Crystal & Space group & System & Method & Remark & Result & experiment \\
\hline
antifluorite Mg2Ge & Fm-3m & - & PET-MAD-S 1.6 (machine-learned potential) & - & cell volume per atom 22 A^3/atom & - \\
tetragonal Al₂GaBAs₄ & P-42m & - & DFT-PBEsol & - & cell volume per atom 20 A^3/atom & - \\
rhombohedral Co₃NiSi₄ & R3 & - & MACE-MPA-0 (machine-learned potential) & - & ΔEf -0.6 eV/atom & - \\
tetragonal Sr₂SbVO₆ & P4/mmm & - & PET-OMat-S (machine-learned potential) & - & cell volume per atom 13 A^3/atom & - \\
orthorhombic HfZr₂GeS₈ & Pmm2 & - & RPBE & - & mh* (harmonic average over directions) 0.506 mₑ & - \\
24R-SiC & R3m & +3% shear strain between [1-100] and [0001] & GFN1-xTB (tight binding) & - & calculated direct band gap 2.765 eV & unstrained SiC (cubic, F-43m): smallest direct gap = 6.0 eV (300 K) \\
Co2NiPtCu4 & P4mm & - & revTPSS & - & magnetization M 0.5 μB/atom & - \\
B2NAs & P-4m2 & -1.5% uniaxial strain along [001], other dimensions held & GFN1-xTB (tight binding) & - & elastic strain energy 2.758 meV/atom; longitudinal stress in uniaxial tension (+) or compression (−) -6.194 GPa & - \\
rhombohedral HfTaCSi & R3m & +1.2% biaxial strain in the (0001) plane & DFT-PBE & - & cell volume per atom 15 A^3/atom & - \\
rhombohedral Al₄Nb₃C₆ & R-3m & - & TPSS & - & density of states N(E) averaged over approximately EF ± 0.4 eV 0.261 states/eV per atom & - \\
cubic AuGaAl & F-43m & +3% biaxial strain in the (001) plane & DFT-PBE & - & density of states N(E) averaged over approximately EF ± 0.2 eV 0.303 states/eV per atom; mean Fermi speed 10.63 10⁵ m/s & - \\
gamma-Ca2SiO4 & Pnma & -4.5% biaxial strain in the (001) plane, other dimensions held & DFT-PBEsol & - & calculated direct band gap 4.659 eV & - \\
hexagonal SiSn & P6₃mc & - & DFT-HSE06 & - & calculated direct band gap 0.788 eV & - \\
trigonal In₃Ga₂AlAs₆ & P3m1 & - & DFT-PBEsol & - & ΔEf -0.2 eV/atom & - \\
GaAsP2S6 & R3 & - & DFT (LDA) & - & mh* (harmonic average over directions) 0.812 mₑ & - \\
1T-SnSe2 & P-3m1 & - & r2SCAN+rVV10 & - & calculated electronic band gap 0.9 eV & band gap = 1.23 eV (piezoreflectance and absorption) \\
KLaSn2O6 & P4/mmm & +1% biaxial strain in the (110) plane & HSE06@PBE & - & calculated direct band gap 3.872 eV & - \\
SrMnSiO4 & P212121 & - & DFT-r2SCAN & - & magnetization M 0.0 μB/atom & - \\
ScBa2BiO6 & Fm-3m & P4/mmm order with 100% unlike pairs & DFT (LDA) & doubtful & CBM effective mass 0.53 mₑ & - \\
trigonal Cd₃Se₂Te & P3m1 & - & PBE0@PBE & - & calculated direct band gap 1.565 eV & - \\
WRuO4 & Cmmm & +1.2% biaxial strain in the (001) plane & DFT-r2SCAN & - & density of states N(E) averaged over approximately EF ± 0.2 eV 0.401 states/eV per atom & - \\
rhombohedral BiAlO₃ & R3c & on the lattice of BiFeO3 & DFT-PBEsol & - & mean NN distance 1.986 Å; mean Al-site bond distance (CN = 6) 1.986 Å & - \\
tetragonal KCuCrN₂ & P-4m2 & on the lattice of KCuWN2 & DFT-PBE & doubtful & density of states N(E) averaged over approximately EF ± 0.2 eV 0.371 states/eV per atom & - \\
rhombohedral CaMgSeTe & R3m & - & DFT-PBE & without LO-TO splitting & top zone-centre optical mode 257 cm^-1 & - \\